formula	symmetry	case	method	remark	result	experiment
magnesium pyroborate	P-1, No. 2	-	r2SCAN+rVV10	-	volume 9.4 Å³/atom	volume = 9.52 Å³/atom (296 K, diffraction)
LiFe2F6	C2, No. 5	-	r2SCAN+U	-	volume 11.4 Å³/atom	LiFe2F6 (P42nm): volume = 11.34 Å³/atom (diffraction)
3R-silver ferrite	-	-	r2SCAN+U	-	theoretical band gap 1.51 eV	optical gap = 1.82 eV (3-layer polytype, powder, diffuse reflectance)
TaNbO5	P-1	-	PBE	-	density 6.75 g/cm³; energy above competing phases 17 meV/atom; cohesive energy 7.13 eV/atom	-
CsNa4Cu	I4/mcm	-	r2SCAN	-	volume 43.3 Å³/atom	-
Ca2ZnN2	I4/mmm	-	HSE06	-	volume 16.1 Å³/atom	volume = 16.26 Å³/atom (diffraction)
wurtzite-derived BeCN2	-	-	Slack's formula on r2SCAN's elastic constants	-	lattice thermal conductivity at 300 K by Slack's formula 172.7 W/(m K)	-
Li3CuF6	P2_1/c, No. 14	-	r2SCAN	-	net magnetic moment 0.20 μB/atom	-
CrIr	P4/mmm, No. 123	-	PBE	-	density 14.54 g/cm³; energy above competing phases 285 meV/atom; cohesive energy 5.68 eV/atom; states at Fermi level 1.06 per eV per atom	-
Li3AuO	Pm-3m, No. 221	-	r2SCAN	-	density 6.42 g/cm³; energy above competing phases 138 meV/atom; cohesive energy 3.46 eV/atom	-
CaGe2F6	C2/c, No. 15	-	PBE	-	net magnetic moment 0.00 μB/atom	-
ordered LiBa0.5Ca0.5N	Pmn2_1, No. 31	-	r2SCAN	-	volume 16.3 Å³/atom	-
NaAl2OF5	P4/mmm, No. 123	-	r2SCAN	-	density 3.23 g/cm³; energy above competing phases 94 meV/atom; cohesive energy 5.22 eV/atom	-
CaMn2B2	I4/mmm, No. 139	-	r2SCAN	-	largest atomic moment 2.12 μB; magnetisation 0.67 T; size of the spin polarisation at Fermi level 15 %; lead of parallel spins over the best other order 5.9 meV per magnetic atom	-
MnCoNiAl	F-43m, No. 216	transition: Curie	r2SCAN linear response, Monte Carlo	-	Curie temperature by linear response 1309 K	-
Na3Ni3PtO8	R-3, No. 148	-	r2SCAN+U	the magnetic order is undecided	net magnetic moment 0.20 μB/atom	-
cubic sodium thioantimonate	-	-	r2SCAN	-	formation energy -0.94 eV/atom	-
ThTc2Ru2B4	P4_2, No. 77	non-spin-polarized	r2SCAN	-	volume 12.8 Å³/atom	-
La9Ni2Sb3As6	P-3m1, No. 164	-	r2SCAN	-	density 6.36 g/cm³; energy above competing phases 24 meV/atom; cohesive energy 5.02 eV/atom; states at Fermi level 0.19 per eV per atom	-
AgMn2BS4	Pmn21	-	r2SCAN	-	density 3.94 g/cm³; energy above competing phases 12 meV/atom; cohesive energy 4.15 eV/atom	-
WICl2	Cmcm, No. 63	-	r2SCAN+U	-	net magnetic moment 0.00 μB/atom	-
KNiCrF6	P4mm, No. 99	-	r2SCAN+U	-	volume 13.7 Å³/atom	-
Cs2YCuSb2	P-4m2, No. 115	-	HSE06	-	theoretical least direct gap 1.66 eV	-
Cs2Hf4O9	C2/m	-	r2SCANh	-	formation energy -3.36 eV/atom	-